MoS2TaTe2 [P3m1, trigonal], biaxial ε∥ = +0.8%, (0001) plane
functional: PBE+D3(BJ)
near-Fermi-level density of states (DOS, window half-width ≈ 0.2 eV): 0.581 states/eV per atom
strain energy: 1.296 meV atom⁻¹
average in-plane stress (σxx + σyy)/2 (tensile > 0): 1.503 GPa

AlBi2MnO6 [P4/mmm, tetragonal], under 8 GPa
functional: DFT-PBE
near-Fermi-level density of states (DOS, window half-width ≈ 0.2 eV): 0.183 states/eV per atom
spin polarization near EF: -15.90 %
maximum site-projected spin moment: 3.266 μ_B

MnP [P6_3/mmc, hexagonal]
functional: DFT-PBE
near-Fermi-level density of states (DOS, window half-width ≈ 0.2 eV): 0.811 states/eV per atom
mean Fermi speed: 3.198 10⁵ m/s
spin polarization near EF: -18.67 %
maximum site-projected spin moment: 1.959 μ_B
expt.: MnP (Pnma): ordered moment = 1.29 μB (for Mn, roughly, in the ferromagnetic phase)

Co3NiSi4 [R3, rhombohedral], in the unit cell of Co3PtSi4
functional: DFT (r2SCAN)
near-Fermi-level density of states (DOS, window half-width ≈ 0.2 eV): 0.417 states/eV per atom

NbWO5 [I4mm], at 4 GPa
functional: DFT (r2SCAN)
near-Fermi-level density of states (DOS, window half-width ≈ 0.2 eV): 0.263 states/eV per atom

NZr [P6_3/mmc, hexagonal], uniaxial strain ∥ [0001]: +0.5%
functional: AM05
near-Fermi-level density of states (DOS, window half-width ≈ 0.2 eV): 0.269 states/eV per atom

EuGa4 [I4/mmm, tetragonal]
functional: LAK
remark: doubtful
near-Fermi-level density of states (DOS, window half-width ≈ 0.2 eV): 0.274 states/eV per atom
spin polarization near EF: 35.21 %

CaF2-type CoSi2, under 1.5 GPa
functional: LAK
near-Fermi-level density of states (DOS, window half-width ≈ 0.2 eV): 0.324 states/eV per atom
mean Fermi speed: 7.802 10⁵ m/s

high-temperature hexagonal Cl3CsCu, under 3 GPa
functional: r2SCAN+rVV10
near-Fermi-level density of states (DOS, window half-width ≈ 0.2 eV): 0.609 states/eV per atom
spin polarization near EF: -99.99 %
maximum site-projected spin moment: 0.557 μ_B
expt.: Cl3CsCu (phase not stated) at ambient pressure: ordered moment = 0.58 μB (for Cu, 4.2 K, neutron diffraction)

CdPb2SeTe2 [I4mm, tetragonal]
functional: PW91
remark: doubtful
near-Fermi-level density of states (DOS, window half-width ≈ 0.2 eV): 0.060 states/eV per atom

L11 NiCu [R-3m]
functional: TPSS
remark: doubtful
near-Fermi-level density of states (DOS, window half-width ≈ 0.2 eV): 0.794 states/eV per atom

Ba2MnMoSe6 [I4/m, tetragonal]
functional: DFT-PBEsol
remark: not the ground state; doubtful: the average over energy may be far from the value at the Fermi level itself, and can even change the other way
near-Fermi-level density of states (DOS, window half-width ≈ 0.2 eV): 0.463 states/eV per atom